Calculated properties

Task: estimate the r²SCAN result for TbNi2Si2 (space group I4/mmm, #139).
Answer: volume 14.8 Å³ per atom
In experiments on it, the volume is 14.90 Å³/atom (diffraction).

Q: What does r2SCAN+U give for NaMgVO4 (space group Pnma, #62)?
A: The volume is 11.8 Å³ per atom.

Q: What does r2SCANh give for Al4SiC4 (space group P63mc)?
A: The volume is 11.1 Å³ per atom.
In the lab, it shows a volume of 11.20 Å³/atom (298 K, diffraction).

Task: estimate the HSE06 result for NaGe2N3 (space group Cmc21, #36).
Answer: volume 12.2 Å³ per atom

Task: estimate the r²SCAN result for CaCoSi2 (space group P21/m, #11).
Answer: volume 16.4 Å³ per atom

Task: estimate the r2SCAN+rVV10 result for Bi3InS6 (space group P21/m, #11) (no spin).
Answer: volume 25.4 Å³ per atom

Task: estimate the r2SCAN+rVV10 result for Ca3MgSe4 (space group Pm-3m).
Answer: volume 24.6 Å³ per atom

Task: estimate the r²SCAN result for Rh5Ge3 (space group Pbam, #55).
Answer: volume 14.2 Å³ per atom

Task: estimate the r²SCAN result for Hf4CO (space group P2/m, #10).
Answer: volume 15.7 Å³ per atom

Q: What does r2SCAN+rVV10 give for Hf3Se2 (space group I4/mmm)?
A: The volume is 21.1 Å³ per atom.

Task: estimate the r2SCAN+rVV10 result for Cd3Te2Se (space group Imm2).
Answer: volume 32.4 Å³ per atom

Task: estimate the r²SCAN result for Sr2Pd4Tl3 (space group Cmce).
Answer: volume 22.8 Å³ per atom

Q: What does r2SCANh give for gallium orthoarsenate (space group Cmmm, #65)?
A: The volume is 9.4 Å³ per atom.
Experimentally, GaAsO4 (P3121) has a volume of 13.61 Å³/atom (173 K, diffraction).

Task: estimate the r2SCAN+rVV10 result for Mg4MnTe4Se (space group I-4, #82).
Answer: volume 31.4 Å³ per atom

Q: What does r2SCAN+rVV10 give for KNbCl6 (space group F-43m)?
A: The volume is 29.1 Å³ per atom.

Task: estimate the r²SCAN result for Mn2ZnN (space group Cmcm, #63).
Answer: volume 11.7 Å³ per atom

Q: What does r²SCAN give for pyrochlore Ca2Ir2O7?
A: The volume is 12.0 Å³ per atom.

Q: What does r²SCAN give for Lu2RuCu3Si4 (space group P-4m2, #115)?
A: The volume is 15.2 Å³ per atom.

Task: estimate the r2SCAN+rVV10 result for NaInGe2O6 (space group C2/c, #15).
Answer: volume 12.4 Å³ per atom
As measured, it has a volume of 12.54 Å³/atom (293 K, diffraction).

Q: What does r2SCAN+rVV10 give for Rb2Zn3SiP4 (space group C222, #21)?
A: The volume is 22.0 Å³ per atom.

Q: What does r2SCAN+rVV10 give for Cu2ZnSnTe3S (space group Cm, #8)?
A: The volume is 25.8 Å³ per atom.

Task: estimate the r²SCAN result for AlSiTe (space group P-3m1, #164).
Answer: volume 28.0 Å³ per atom

Task: estimate the r2SCAN+rVV10 result for Tl4SnSe3 (space group I4/mcm, #140).
Answer: volume 27.8 Å³ per atom

Task: estimate the r2SCAN+U result for Li4Ni3Ti3Nb2O16 (space group Cm, #8).
Answer: volume 10.4 Å³ per atom